Computed values

Task: estimate the r2SCAN result for cubic Cs₂NaZnF₆ (space group Fm3̄m) (at 4 GPa).
Answer: unit-cell parameter a 8.481 Å, theoretical density 5.097 g/cm³ and mean distance to the closest neighbouring atom 2.194 Å

In the lab, unstrained ZnSe (F-43m) shows a density of 5.265 g/cm³.
Q: What does HSE06 give for ZnSe (space group R3m) (+1% biaxial strain in the (0001) plane)?
A: The unit-cell parameter a is 4.069 Å, the unit-cell parameter c is 39.33 Å, the theoretical density is 5.101 g/cm³, the mean distance to the closest neighbouring atom is 2.474 Å, the shortest bond length from Se to its first coordination sphere is 2.471 Å and the maximum first-shell bond length around selenium is 2.484 Å.

Task: estimate the HSE06 result for rhombohedral ordered CdS₀.₂₅Se₀.₇₅ (space group R3m) (+2% biaxial strain in the (0001) plane).
Answer: unit-cell parameter a 4.383 Å, unit-cell parameter c 41.47 Å, theoretical density 5.190 g/cm³, mean distance to the closest neighbouring atom 2.633 Å, shortest bond length from Se to its first coordination sphere 2.664 Å and maximum first-shell bond length around selenium 2.672 Å

Q: What does PBEsol give for rhombohedral Y₃MoO₆ (space group R3̄)?
A: The unit-cell parameter a is 9.429 Å, the unit-cell parameter c is 10.78 Å, the theoretical density is 5.506 g/cm³ and the mean distance to the closest neighbouring atom is 2.147 Å.

Task: estimate the HSE06+D3 result for PNO2F6 (space group Cmmm) (at 2 GPa).
Answer: unit-cell parameter a 6.410 Å, unit-cell parameter c 5.208 Å, theoretical density 2.847 g/cm³, mean distance to the closest neighbouring atom 1.462 Å, shortest bond length from P to its first coordination sphere 1.599 Å and maximum first-shell bond length around phosphorus 1.615 Å

Q: What does r2SCAN give for ZrTaRu (space group I4mm)?
A: The unit-cell parameter a is 3.202 Å, the unit-cell parameter c is 10.35 Å, the theoretical density is 11.68 g/cm³ and the mean distance to the closest neighbouring atom is 2.766 Å.

Task: estimate the r2SCAN result for tetragonal ordered Cs₁.₅Rb₀.₅N₃I (space group P4).
Answer: unit-cell parameter a 6.496 Å, unit-cell parameter c 8.427 Å, theoretical density 3.838 g/cm³ and mean distance to the closest neighbouring atom 2.319 Å

Task: estimate the r2SCAN+D3(BJ) result for ZrNb2MoS8 (space group P3m1).
Answer: unit-cell parameter a 3.350 Å, unit-cell parameter c 24.55 Å, theoretical density 4.380 g/cm³ and mean distance to the closest neighbouring atom 2.483 Å

Task: estimate the r2SCAN result for GeSi3 (space group Pmm2).
Answer: unit-cell parameter a 3.871 Å, lattice parameter b 6.396 Å, unit-cell parameter c 6.698 Å, theoretical density 3.142 g/cm³, mean distance to the closest neighbouring atom 2.363 Å and average nearest-neighbor distance around Ge (CN = 4) 2.407 Å

Q: What does r2SCAN give for cubic Pt₃Rh (space group Pm3̄m) (at 6 GPa)?
A: The unit-cell parameter a is 3.879 Å, the theoretical density is 19.58 g/cm³, the mean distance to the closest neighbouring atom is 2.743 Å, the shortest bond length from Pt to its first coordination sphere is 2.743 Å, the maximum first-shell bond length around platinum is 2.743 Å and the volumetric strain is -2.051 %.

Task: estimate the HSE06 result for rhombohedral ordered Mg₀.₅Cd₀.₅Se (space group R3m).
Answer: unit-cell parameter a 4.279 Å, unit-cell parameter c 20.91 Å, theoretical density 4.428 g/cm³, mean distance to the closest neighbouring atom 2.596 Å, shortest bond length from Cd to its first coordination sphere 2.647 Å and maximum first-shell bond length around cadmium 2.660 Å

Task: estimate the r2SCAN result for L21 VMn₂Si (at 7.5 GPa).
Answer: unit-cell parameter a 5.564 Å, theoretical density 7.285 g/cm³, mean distance to the closest neighbouring atom 2.409 Å and mean Mn-site bond distance (CN = 8) 2.409 Å

In experiments on CsAgC2 (P42/mmc), a = 5.247 Å.
Q: What does r2SCAN give for tetragonal CsAgC₂ (space group P4₂/mmc)?
A: The unit-cell parameter a is 5.276 Å, the unit-cell parameter c is 8.697 Å, the theoretical density is 3.632 g/cm³, the mean distance to the closest neighbouring atom is 1.993 Å and the mean shortest distance from C to any other atom is 1.240 Å.

Task: estimate the r2SCAN result for orthorhombic ordered K₀.₅Rb₀.₅AgO₂ (space group Amm2).
Answer: unit-cell parameter a 5.931 Å, lattice parameter b 4.388 Å, unit-cell parameter c 12.30 Å, theoretical density 4.193 g/cm³, mean distance to the closest neighbouring atom 2.182 Å and shortest bond length from O to its first coordination sphere 1.993 Å

Task: estimate the r2SCAN result for cubic HfCu₄Zn (space group F4̄3m).
Answer: unit-cell parameter a 6.846 Å, theoretical density 10.31 g/cm³ and mean distance to the closest neighbouring atom 2.555 Å

Q: What does r2SCAN+D3(BJ) give for trigonal ordered PtSe₁.₂Te₀.₈ (space group P3m1) (at 2 GPa)?
A: The unit-cell parameter a is 3.864 Å, the unit-cell parameter c is 24.72 Å, the theoretical density is 10.18 g/cm³, the mean distance to the closest neighbouring atom is 2.577 Å, the shortest bond length from Se to its first coordination sphere is 2.544 Å and the maximum first-shell bond length around selenium is 2.566 Å.

Q: What does r2SCAN give for rhombohedral Li₃NbS₃Te (space group R3m) (+2% biaxial strain in the (0001) plane)?
A: The unit-cell parameter a is 9.208 Å, the unit-cell parameter c is 9.826 Å, the theoretical density is 2.330 g/cm³, the mean distance to the closest neighbouring atom is 2.389 Å, the shortest bond length from Te to its first coordination sphere is 2.618 Å and the maximum first-shell bond length around tellurium is 2.946 Å.

Task: estimate the r2SCAN result for tetragonal BaFe₂C₂ (space group I4/mmm).
Answer: unit-cell parameter a 3.503 Å, unit-cell parameter c 11.24 Å, theoretical density 6.575 g/cm³ and mean distance to the closest neighbouring atom 2.167 Å

Task: estimate the r2SCAN result for tetragonal AlB₃N₄ (space group P4̄m2).
Answer: unit-cell parameter a 2.671 Å, unit-cell parameter c 7.766 Å, theoretical density 3.461 g/cm³, mean distance to the closest neighbouring atom 1.626 Å, shortest bond length from N to its first coordination sphere 1.598 Å and maximum first-shell bond length around nitrogen 1.606 Å

Task: estimate the HSE06 result for tetragonal MgGa₂GeN₄ (space group I4̄2m) (-1.5% uniaxial strain along [001]).
Answer: unit-cell parameter a 4.598 Å, unit-cell parameter c 8.676 Å, theoretical density 5.295 g/cm³, mean distance to the closest neighbouring atom 1.908 Å, shortest bond length from Mg to its first coordination sphere 2.060 Å and maximum first-shell bond length around magnesium 2.060 Å

Task: estimate the r2SCAN result for tetragonal LaAu₄ (space group I4/mmm).
Answer: unit-cell parameter a 6.652 Å, unit-cell parameter c 4.914 Å, theoretical density 14.16 g/cm³, mean distance to the closest neighbouring atom 2.775 Å and average nearest-neighbor distance around Au (CN = 9) 3.003 Å

Q: What does r2SCAN give for tetragonal Hf₂MoAu (space group P4/mmm)?
A: The unit-cell parameter a is 3.388 Å, the unit-cell parameter c is 6.524 Å, the theoretical density is 14.41 g/cm³ and the mean distance to the closest neighbouring atom is 2.873 Å.

Task: estimate the r2SCAN result for rhombohedral double perovskite Ba₂BiTaO₆ (at 15 GPa).
Answer: unit-cell parameter a 5.945 Å, unit-cell parameter c 14.12 Å, theoretical density 8.767 g/cm³, mean distance to the closest neighbouring atom 2.120 Å, shortest bond length from Ta to its first coordination sphere 1.959 Å and maximum first-shell bond length around tantalum 1.959 Å

Q: What does r2SCAN give for tetragonal ordered Ga₀.₆In₀.₄Bi (space group I4̄m2)?
A: The unit-cell parameter a is 4.606 Å, the unit-cell parameter c is 32.63 Å, the theoretical density is 7.118 g/cm³, the mean distance to the closest neighbouring atom is 2.798 Å, the shortest bond length from Ga to its first coordination sphere is 2.771 Å and the maximum first-shell bond length around gallium is 2.776 Å.

Task: estimate the r2SCAN+D3(BJ) result for rhombohedral GeSbSe₃ (space group R3̄) (+1% uniaxial strain along [1-100]).
Answer: unit-cell parameter a 6.815 Å, unit-cell parameter c 20.20 Å, theoretical density 5.326 g/cm³, mean distance to the closest neighbouring atom 2.479 Å, shortest bond length from Ge to its first coordination sphere 2.373 Å and maximum first-shell bond length around germanium 2.375 Å

Task: estimate the r2SCAN result for orthorhombic Sc₄AsSe₃ (space group Cmmm).
Answer: unit-cell parameter a 7.755 Å, lattice parameter b 10.95 Å, unit-cell parameter c 3.858 Å, theoretical density 4.985 g/cm³, mean distance to the closest neighbouring atom 2.696 Å and shortest bond length from Se to its first coordination sphere 2.736 Å

In the lab, Ag2CdSnS4 (orthorhombic, Cmc21) shows a density of 4.9521 g/cm³ (X-ray density).
Q: What does r2SCAN give for Ag2CdSnS4 (space group Pm)?
A: The unit-cell parameter a is 6.779 Å, the lattice parameter b is 4.024 Å, the unit-cell parameter c is 7.279 Å, the theoretical density is 4.809 g/cm³, the mean distance to the closest neighbouring atom is 2.447 Å and the lattice angle β of the conventional cell is 90.60 °.

Q: What does r2SCAN give for tetragonal ScPd₂Cu (space group P4/mmm)?
A: The unit-cell parameter a is 4.027 Å, the unit-cell parameter c is 3.706 Å, the theoretical density is 8.878 g/cm³ and the mean distance to the closest neighbouring atom is 2.736 Å.

Q: What does r2SCAN give for tetragonal ordered ZrSi₀.₅Ge₀.₅O₄ (space group I4̄m2)?
A: The unit-cell parameter a is 6.673 Å, the unit-cell parameter c is 6.128 Å, the theoretical density is 5.003 g/cm³, the mean distance to the closest neighbouring atom is 1.758 Å, the shortest bond length from Zr to its first coordination sphere is 2.105 Å and the maximum first-shell bond length around zirconium is 2.326 Å.

Q: What does HSE06 give for trigonal CsGeO₆I (space group P312)?
A: The unit-cell parameter a is 5.034 Å, the unit-cell parameter c is 6.899 Å, the theoretical density is 4.698 g/cm³ and the mean distance to the closest neighbouring atom is 2.016 Å.

When BPO4 (I-4) is measured, a = 4.341, c = 6.653 Å (H0_7) and the density is 2.807 g/cm³ (tetragonal, X-ray density, hydrothermally grown).
Task: estimate the r2SCAN result for cristobalite-like BPO₄.
Answer: unit-cell parameter a 4.355 Å, unit-cell parameter c 6.662 Å, theoretical density 2.781 g/cm³, mean distance to the closest neighbouring atom 1.474 Å, shortest bond length from O to its first coordination sphere 1.464 Å and maximum first-shell bond length around oxygen 1.527 Å

Q: What does r2SCAN give for monoclinic Zr₂GaN (space group Cm)?
A: The unit-cell parameter a is 5.630 Å, the lattice parameter b is 3.250 Å, the unit-cell parameter c is 7.306 Å, the theoretical density is 6.842 g/cm³, the mean distance to the closest neighbouring atom is 2.427 Å and the average nearest-neighbor distance around Zr (CN = 3) is 2.268 Å.